DFT results

In experiments on FePt (P4/mmm), the ordered moment is 2.8 μB (for Fe, by neutron diffraction, on a bulk sample).
Q: What does LDA give for L10 FePt (P4/mmm) (+1.6% biaxial strain in the (001) plane)?
A: The N(E) within ~0.2 eV of EF is 0.748 states/eV per atom, the Fermi velocity averaged over the Fermi surface is 4.380 10⁵ m/s, the spin polarisation of the electronic states near the Fermi level is -41.22 % and the largest atomic spin magnetic moment is 2.888 μB.

Q: What does rev-vdW-DF2 give for CoNiGeSi (Pmn2₁, no. 31) (uniaxial strain ε = -0.75% along [100])?
A: The N(E) within ~0.2 eV of EF is 0.376 states/eV per atom.

Q: What does LDA give for InSbTe₃ (Amm2, no. 38) (remark: doubtful)?
A: The N(E) within ~0.2 eV of EF is 0.230 states/eV per atom.

Task: estimate the GGA-PBE result for Cr₂AlB₂ MAB phase (remark: doubtful).
Answer: N(E) within ~0.2 eV of EF 0.513 states/eV per atom

Q: What does GGA-PBEsol give for Ba₂NbSnO₆ (P4/mmm, no. 123) (remark: doubtful)?
A: The N(E) within ~0.2 eV of EF is 0.201 states/eV per atom.

Q: What does GGA-PBEsol give for Ti₄AlSiC₂ (Pm, no. 6) (P = 20 GPa)?
A: The N(E) within ~0.2 eV of EF is 0.389 states/eV per atom.

Q: What does r²SCAN give for ordered W₀.₅Mo₀.₅N (Pmm2, no. 25)?
A: The N(E) within ~0.2 eV of EF is 0.526 states/eV per atom and the Fermi velocity averaged over the Fermi surface is 5.545 10⁵ m/s.

Q: What does GGA-PBE give for TaWCo₆ (P4/mmm, no. 123)?
A: The N(E) within ~0.2 eV of EF is 0.903 states/eV per atom, the spin polarisation of the electronic states near the Fermi level is 9.96 % and the largest atomic spin magnetic moment is 0.251 μB.

Task: estimate the r2SCAN+rVV10 result for B11 ZrAg.
Answer: N(E) within ~0.2 eV of EF 0.542 states/eV per atom and Fermi velocity averaged over the Fermi surface 4.848 10⁵ m/s

Task: estimate the r²SCAN result for D022 TiAl₃ (I4/mmm, no. 139).
Answer: N(E) within ~0.2 eV of EF 0.403 states/eV per atom and Fermi velocity averaged over the Fermi surface 5.013 10⁵ m/s

Q: What does GGA-PBEsol give for TiNbRu₄Al₂ (R3̄m, no. 166)?
A: The N(E) within ~0.2 eV of EF is 0.568 states/eV per atom.

Q: What does r2SCAN+rVV10 give for AlB₃N₂P₂ (P3m1, no. 156)?
A: The N(E) within ~0.2 eV of EF is 0.218 states/eV per atom.